Simulation summary

formula, symmetry, case, functional, remark, result, experiment
CdAl4As4S, R3m, +1% biaxial strain in the (10-10) plane, SevenNet-l3i5 (machine-learned potential), -, cell volume per atom 24.3 Å3/atom, -
BaZrSb2O8, P-3m1, -, HISS+SOC, -, computed smallest direct gap 5.399 eV, -
TlSiS3, P-31m, -, PET-OMAD-S+D3(BJ) (machine-learned potential), without LO-TO splitting, highest optical phonon frequency at Γ 540 1/cm, -
Ti-Zn-Al compound TiZnAl, Immm, -, PET-OMAD-S (machine-learned potential), -, cell volume per atom 15.1 Å3/atom, -
MgPb2SSe2, P-3m1, -, r²SCAN, -, formation enthalpy -0.91 eV per atom, -
silver zinc indium selenide (AgZn2InSe4), I-42m, ε_biax = -4.5% in the (001) plane, HSE06, -, cell volume per atom 24.6 Å3/atom, -
La4CSeS2, P2/m, -, HSE06, -, density of states within about 0.2 eV of the Fermi energy 0.271 states/eV per atom, -
Ba2AgAu4Sb3, P-4m2, -, vdW-DF-cx, -, cell volume per atom 25.3 Å3/atom, -
Al4PAs2Sb, P-42m, uniaxial [110] strain of +1.2%, DSH, -, computed band-gap energy 1.24 eV, -
tetradymite-type Sb2SeTe2, -, under 4 GPa, LDA, -, cell volume per atom 27.8 Å3/atom, "Sb2SeTe2 (R-3m) at ambient pressure: volume 30.32 Å³/atom (302 K, diffraction)"
lithium silver gold fluoride (Li3Ag2AuF6), C2/m, -, r2SCAN+D3(BJ)-ATM, without LO-TO splitting, highest optical phonon frequency at Γ 521 1/cm, -
vacancy-ordered double perovskite Cs2RuBr6, -, -, vdW-DF2, -, formation enthalpy -1.35 eV per atom, -